Calculated properties

HfZr₂N₃ [Immm] by DFT-r2SCAN -> magnetic moment 0.0 Bohr magnetons per atom
phosphorus pentoxide [P321] by DFT-r2SCAN -> V/N 13 A^3/atom; vs observed: P2O5 (Pnma): volume 11.69 Å³/atom (diffraction)
MgZnGe [F4̄3m] by DFT-r2SCAN -> electrical resistivity of a square nanowire 8 nm wide at 300 K (r2SCAN) 46.3 uOhm cm
mercury indium selenide [I4̄] by r²SCAN, averaged at 300 K -> average hole effective mass 0.74 m_e
NaBiO2 [C2/c] by DFT-r2SCAN -> electron density-of-states effective mass 0.45 m_e, lightest principal electron mass 0.28 m_e, m*e along the heaviest axis 0.85 m_e, vertical energy gap from the conduction band edge to the next band up 1.61 eV, hole density-of-states effective mass 1.08 m_e, smallest principal effective mass of holes 0.45 m_e
Sr(N3)Cl [P21/m] by DFT-HSE06 -> calculated band gap Eg 5.6 eV
hafnium molybdate [P4/nnc] by DFT-r2SCAN (remark: without LO-TO splitting) -> top zone-centre optical mode 992 cm⁻¹
thallium fluoride-I [P4/nmm] by DFT-HSE06 -> calculated band gap Eg 3.8 eV
SrCuGe [P6̄m2] by phonons alone in r²SCAN, at 300 K -> electron mean free path λ at 300 K (r2SCAN) 6.6 nm
4Hb-TaS2 [P63/mmc] by r²SCAN+rVV10 -> V/N 19 A^3/atom; vs observed: TaS2 (Fmm2): volume 35.06 Å³/atom (diffraction)
zirconium nitride iodide [R3̄m] by rev-vdW-DF2 -> E_form -1.5 eV atom⁻¹
YbCrN2 [R-3m] by PET-OMat, quasi-harmonic to first order (on a structure that the potential relaxed and DFT didn't) -> MLIP-predicted CLTE at T = 300 K, averaged over the three axes 6.4 10⁻⁶/K, average linear CTE (300–1000 K, MLIP) 7.5 10⁻⁶/K, average Grüneisen parameter at 300 K from a machine-learning potential 1.34, linear thermal expansion coefficient along the a axis at 300 K from a machine-learning potential 5.4 10⁻⁶/K, αb (300 K, MLIP) 5.4 10⁻⁶/K, coefficient of linear thermal expansion parallel to c at 300 K (machine learning force field) 8.6 10⁻⁶/K
thorium diselenide [Pnma] by rev-vdW-DF2 -> V/N 25 A^3/atom; vs observed: volume 25.41 Å³/atom (diffraction)
Li₂HgBr₄ [Pmn2₁] by r²SCAN+rVV10, for one domain at 0 K -> abs(d33) 20.1 pC/N
2H-LiTaS2 [P63/mmc] by DFT-r2SCAN -> calculated band gap Eg 0.9 eV
Cs₃AgAuI₅ [Cc], gap: HSE06, wavelength: 1550, thickness: 500 by an independent-particle absorption spectrum (r²SCAN+rVV10, shifted to HSE06's gap) -> calculated absorption onset offset E_onset − Eg 0.21 eV, index of refraction at 1550 nm 2.00, Δn at 1550 nm 0.067